{"compound": "Zn2In2Se5", "space_group": "P21", "method": "r²SCAN+rVV10", "volume per atom [Å3/atom]": 26}
{"compound": "SrTiInSi2", "space_group": "P4/nmm", "method": "DFT-r2SCAN", "remark": "the magnetic order is undecided", "total magnetic moment per atom [μ_B/atom]": 0.0}
{"compound": "Bi6Po2Te4Se3", "space_group": "P-3m1", "method": "r²SCAN+D4", "total magnetic moment per atom [μ_B/atom]": 0.0}
{"compound": "ScTaGe", "space_group": "I4/mmm", "method": "DFT-r2SCAN", "remark": "the magnetic order is undecided", "highest magnetic moment on any atom [μB]": 0.18, "saturation magnetisation μ_0M_s [T]": 0.00, "absolute DOS spin polarization at EF [%]": 0.00, "min(E_non-FM) − EFM [meV per magnetic atom]": -3.5}
{"compound": "LaYNi2Te5", "space_group": "P1", "method": "PET-MAD, harmonic, on a structure that the potential relaxed and DFT didn't", "minimum optical mode frequency at Γ from a machine-learning force field (MLFF, imaginary modes negative) [cm⁻¹]": 6, "highest zone-centre mode wavenumber from an ML force field neglecting LO/TO splitting [cm⁻¹]": 252, "lowest vibrational wavenumber among modes that double the unit cell (machine-learned force field, negative when imaginary) [cm⁻¹]": 3, "highest phonon frequency from a machine-learned interatomic potential [cm⁻¹]": 254}
{"compound": "FePt2", "space_group": "I4/mmm", "method": "DFT-r2SCAN", "theoretical density [g/cc]": 17.18, "energy above the lowest-energy combination of other phases [meV atom⁻¹]": 5, "atomisation energy per atom [eV/atom]": 5.65, "total DOS at the Fermi energy [per eV per atom]": 0.57}
{"compound": "Ba3CS", "space_group": "C2/m", "method": "DFT-r2SCAN", "remark": "the magnetic order is undecided", "total magnetic moment per atom [μ_B/atom]": 0.2}
{"compound": "PtSi2P4", "space_group": "P-3", "method": "r²SCAN+rVV10", "theoretical density [g/cc]": 4.74, "energy above the lowest-energy combination of other phases [meV atom⁻¹]": 43, "atomisation energy per atom [eV/atom]": 4.67}
{"compound": "LiSc2O3", "space_group": "Cmcm", "method": "DFT-r2SCAN", "total magnetic moment per atom [μ_B/atom]": 0.0}
{"compound": "Si2Sb2Te", "space_group": "P-3m1", "system": "no spin", "method": "r²SCAN+rVV10", "volume per atom [Å3/atom]": 27}
{"compound": "CsZr3F13 (0001) surface", "space_group": "P63mc", "method": "r²SCAN+rVV10", "specific surface energy [J/m^2]": 0.2}
{"compound": "Ge2MoO7", "space_group": "P21/c", "method": "r²SCAN+rVV10", "ΔEf [eV/atom]": -1.9}
{"compound": "WS4", "space_group": "P21", "method": "r²SCAN+rVV10", "ΔEf [eV/atom]": -0.5}
{"compound": "CaIr5Si3", "space_group": "Pnma", "method": "DFT-r2SCAN", "total magnetic moment per atom [μ_B/atom]": 0.0}
{"compound": "Ga6B", "space_group": "P1", "method": "DFT-r2SCAN", "volume per atom [Å3/atom]": 18}
{"compound": "CoPdGa3", "space_group": "P3m1", "method": "DFT-r2SCAN", "total magnetic moment per atom [μ_B/atom]": 0.0}
{"compound": "VCrGe2", "space_group": "C2/m", "method": "DFT-r2SCAN", "ΔEf [eV/atom]": -0.1}
{"compound": "Mo2Si2O7", "space_group": "C2/m", "method": "r²SCAN+U", "theoretical density [g/cc]": 4.61, "energy above the lowest-energy combination of other phases [meV atom⁻¹]": 24}
{"compound": "Mn2P", "space_group": "Fm-3m", "method": "DFT-r2SCAN", "volume per atom [Å3/atom]": 14, "measured": "Mn2P (P-62m): volume = 12.26 Å³/atom (diffraction)"}
{"compound": "InAlO", "space_group": "Pm", "method": "DFT-r2SCAN", "volume per atom [Å3/atom]": 16}
{"compound": "V2SiO6", "space_group": "C2", "method": "r²SCAN+U", "highest magnetic moment on any atom [μB]": 1.47, "saturation magnetisation μ_0M_s [T]": 0.00, "min(E_non-FM) − EFM [meV per magnetic atom]": -1}
{"compound": "Cs2SrSi4", "space_group": "R3", "method": "DFT-r2SCAN", "theoretical density [g/cc]": 3.25, "energy above the lowest-energy combination of other phases [meV atom⁻¹]": 41, "atomisation energy per atom [eV/atom]": 3.36}
{"compound": "MnSbO(BO3)", "space_group": "Pnma", "method": "r²SCAN+U", "calculated energy band gap [eV]": 2.7}
{"compound": "Ni3BiS", "space_group": "Pmma", "method": "r²SCAN+rVV10", "theoretical density [g/cc]": 9.44, "atomisation energy per atom [eV/atom]": 4.19, "total DOS at the Fermi energy [per eV per atom]": 0.503}
{"compound": "Na4MoSe5", "space_group": "I4", "method": "DFT-r2SCAN", "volume per atom [Å3/atom]": 25}
{"compound": "trirutile-type NiSb2O6", "system": "start: HSE06", "method": "spin-polarised G0W0@HSE06", "separation between the conduction band edge and the lowest unoccupied d level in G₀W₀ starting from HSE06 [eV]": 3.27}
{"compound": "Ta2Zn4N", "space_group": "I4122", "method": "DFT-r2SCAN", "ΔEf [eV/atom]": -0.3}
{"compound": "Cu2Se", "space_group": "P-1", "system": "no spin", "method": "r²SCAN+rVV10", "ΔEf [eV/atom]": -0.1, "measured": "Cu2Se (phase not stated): formation enthalpy = -59.4 kJ/mol (298 K)"}
{"compound": "BaRuF5", "space_group": "P212121", "method": "DFT-r2SCAN", "remark": "the magnetic order is undecided", "total magnetic moment per atom [μ_B/atom]": 0.1}
{"compound": "NiCoRuO4", "space_group": "Imma", "system": "double counting: fixed, bands: pbesol, kelvin: 600", "method": "PBEsol+DMFT at 600 K with a fixed double counting", "magnetic-ion contribution to the states at the poorer edge of the DMFT gap (0 if there is no gap or a wide band sets it) [%]": 68}
{"compound": "Y4FeAs4O", "space_group": "P21/m", "method": "r²SCAN+rVV10", "theoretical density [g/cc]": 5.54, "energy above the lowest-energy combination of other phases [meV atom⁻¹]": 82, "atomisation energy per atom [eV/atom]": 5.55, "total DOS at the Fermi energy [per eV per atom]": 0.15}
{"compound": "ilmenite-type MgSnO3", "method": "DFT-r2SCAN", "K0 [GPa]": 160}